chalcopyrite ZnGeP2 in I-42d, tetragonal was studied in GGA-PBEsol (remark: without LO-TO splitting), where its highest-frequency Γ mode without LO–TO splitting equals 388 cm-1. Experiment gives it a highest zone-centre phonon of 399 cm⁻¹ (optical phonon spectroscopy).
InGaBi2 in P3m1 was studied in GGA-PBEsol (remark: without LO-TO splitting), where its highest-frequency Γ mode without LO–TO splitting equals 174 cm-1.
Within r²SCAN, α-Mg3Sb2 (uniaxial [0001] strain of +0.5%) (remark: without LO-TO splitting) is found to have a highest-frequency Γ mode without LO–TO splitting of 250 cm-1.
Within HSE, BaCa4Cd in P4/mmm (-3% biaxial strain in the (001) plane) (remark: without LO-TO splitting) is found to have a highest-frequency Γ mode without LO–TO splitting of 146 cm-1.
MgHgZnCdTe4 in Cm, monoclinic (-2% biaxial strain parallel to (010)) was studied in r²SCAN (remark: without LO-TO splitting), where its highest-frequency Γ mode without LO–TO splitting equals 258 cm-1.
Within r2SCAN+D3(BJ), Hf2VSe4Te2 in P3m1 (remark: without LO-TO splitting) is found to have a highest-frequency Γ mode without LO–TO splitting of 248 cm-1.
Within SevenNet-l3i5 (machine-learned potential), TiCuZnAl in F-43m (remark: without LO-TO splitting) is found to have a highest-frequency Γ mode without LO–TO splitting of 264 cm-1.
Within GGA-PBEsol, Y2ZnIn in P4/mmm, tetragonal (uniaxial [001] strain of +1.2%) (remark: without LO-TO splitting) is found to have a highest-frequency Γ mode without LO–TO splitting of 152 cm-1.